SevenNet-0 (machine-learned potential) run on orthorhombic Ba2SnF6 [Immm] finished: volume = 19 Å³/atom
r2SCAN+SOC run on Co2LiSn [Fm-3m] finished: density of states within about 0.2 eV of the Fermi level = 0.493 states/eV per atom
DFT-HSE06 run on trigonal Ga3AlN3Sb [P3m1] finished: calculated band gap = 0.0 eV
HISS run on kotulskite (PdTe), [0001] axis strained uniaxially by -1.5% finished: volume = 21 Å³/atom; vs expt.: unstrained PdTe (P63/mmc): volume = 21.17 Å³/atom (diffraction)
DFT-HSE06 run on B2 NiMn [Pm-3m], +4.5% strain along the [001] axis, no transverse cell relaxation finished: density of states within about 0.2 eV of the Fermi level = 0.132 states/eV per atom, spin polarisation near the Fermi level = 99.91 %, largest spin moment on one atom = 4.110 μB, energy relative to the unstrained cell = 14.29 meV/atom, uniaxial stress, positive in tension = 7.955 GPa
v2-sregTM run on hexagonal Zr3Sn [P63/mmc] finished: calculated band gap = 0.0 eV; vs expt.: Zr3Sn (A15, Pm-3n): band gap = 0 eV (a metal, no gap)
PET-OMAD-S (machine-learned potential) run on tetragonal TiTaRu4Al2 [P4/mmm] finished: elastic constant C44 = 108.5 GPa, Poisson's ratio (Hill average) = 0.276, longitudinal speed of sound in a polycrystal = 6.032 km/s, transverse speed of sound in a polycrystal = 3.353 km/s, elastic Debye temperature = 461.6 K
PET-OMat-S (machine-learned potential) run on Sr2Mg2Pd2SnGe3 [C2] finished: volume = 22 Å³/atom